* cubic HfO2 (Fm-3m, cubic): SCAN calculated band gap 4.3 eV; vs measured: HfO2 (phase not stated): band gap 6.0 eV (gate oxide)
* MgZn5O6 (R3, rhombohedral), (0001) in-plane biaxial strain of +2%: DFT-PBE calculated band gap 1.4 eV
* Y2Sc5InN8 (Cmmm, orthorhombic), [010], [001] shear strain component = +0.75%: DFT-HSE06 calculated band gap 1.5 eV
* xenotime-type ScPO4: DFT-HSE06 calculated band gap 6.8 eV; vs measured: optical gap 7.5 eV (powder, exciton peak in VUV luminescence excitation spectrum)
* SrAlSiH (P3m1, trigonal): GW (G0W0 from PBE) calculated band gap 1.2 eV; vs measured: optical gap 0.63 eV (at an unstated temperature, by optical absorption)
* WC (P63mc), +1.2% biaxial strain in the (0001) plane: DFT (LDA) calculated band gap 0.0 eV; vs measured: unstrained WC (P-6m2): band gap 0 eV (a metal, no gap)
* SnSiO4 (I4_1md, tetragonal), +2.4% (001) biaxial strain, out-of-plane dimension fixed: HSE06@PBE calculated band gap 4.0 eV
* NbRuCoAl (P4mm, tetragonal), -2.4% (001) biaxial strain, out-of-plane dimension fixed: DFT (LDA) calculated band gap 0.0 eV
* Ba2TiPbO6 (Amm2, orthorhombic): r²SCAN+rVV10 calculated band gap 1.0 eV
* FeCoF2Cl2 (Cmmm, orthorhombic): rSCAN (remark: doubtful: so small a gap may close between the k-points) calculated band gap 0.0 eV
* B20 FeSi, +2% (111) biaxial strain, out-of-plane dimension fixed: GW (G0W0 from PBE) (remark: doubtful: the step to a band edge, which was taken from another method's bands, may not hold here) calculated band gap 0.2 eV; vs measured: unstrained FeSi (B20 cubic chiral, P213): band gap 0.06 eV (single crystal, electrical resistivity)
* VSbO5 (Amm2): HSEsol calculated band gap 1.5 eV
* BaSrTi2O6 (R3m, rhombohedral): DFT-HSE06 calculated band gap 3.6 eV; vs measured: Ba0.5Sr0.5TiO3 (alloy, Pm-3m): optical gap 3.96 eV (film)
* ZnSiN2 (P3m1, trigonal), +3% (11-20) biaxial strain, out-of-plane dimension fixed: HSE06@PBE calculated band gap 1.7 eV
* CsCl-type CsI: GW (G0W0 from PBE) calculated band gap 5.5 eV; vs measured: band gap 6.2 eV
* Sn2SSe3 (P3m1, trigonal): HSEsol calculated band gap 1.1 eV
* Ru11Co (Pmm2, orthorhombic): DFT-PBE calculated band gap 0.0 eV
* In3GaTe2Se2 (C2, monoclinic): LAK calculated band gap 1.1 eV
* YTaO4 (P2_1/c, monoclinic): DFT-HSE06 calculated band gap 4.2 eV; vs measured: YTaO4 (phase not stated): optical gap 5.1 eV (absorbance spectrum)
* BaSO3 (P2_1/m, monoclinic), constrained to the PbSO3 lattice: DFT-PBEsol calculated band gap 4.2 eV
* InGaN2 (P3m1, trigonal): GW (G0W0 from PBEsol) calculated band gap 0.7 eV; vs measured: In0.5Ga0.5N (alloy, wurtzite, P63mc): band gap 1.75 eV (film, 295 K, optical absorption)
* AgI (Fm-3m, cubic): PBE+D3 calculated band gap 0.6 eV; vs measured: AgI (P63mc): band gap 2.8 eV
* ZrO2 (P4_2/nmc, tetragonal), at 5 gigapascals: HSE06@PBE calculated band gap 6.1 eV; vs measured: ZrO2 (tetragonal, P42/nmc) at ambient pressure: band gap 5.8 eV
* CuSbI4 (P2/m, monoclinic): DFT-HSE06 calculated band gap 0.8 eV
* B1 InN: MS2 calculated band gap 0.0 eV; vs measured: InN (P63mc): band gap 0.7 eV (300 K, direct)
* cubic In2O3: DFT-r2SCAN calculated band gap 1.6 eV; vs measured: band gap 2.72 eV (single crystal, indirect, optical absorption)
* RuPbS4 (Cmmm, orthorhombic), at 2.5 gigapascals: r²SCAN+rVV10 calculated band gap 0.0 eV
* AgSO3 (P2_1/m, monoclinic): HSE06@PBE calculated band gap 2.7 eV
* Ge3N4 (P31c, trigonal), -1% axial strain in the [0001] direction: HSE06@PBE calculated band gap 3.4 eV
* MgMo4Al (C2/m, monoclinic), (001) in-plane biaxial strain of +2.4%: DFT-r2SCAN calculated band gap 0.0 eV
* Ga7AlN8 (Cm, monoclinic), -1.5% axial strain in the [010] direction: HSE06@PBE calculated band gap 3.2 eV
* Ruddlesden-Popper Sr2MoO4, (001) in-plane biaxial strain of +3%: vdW-DF calculated band gap 0.0 eV; vs measured: unstrained Sr2MoO4 (I4/mmm): band gap 0 eV (a metal, no gap)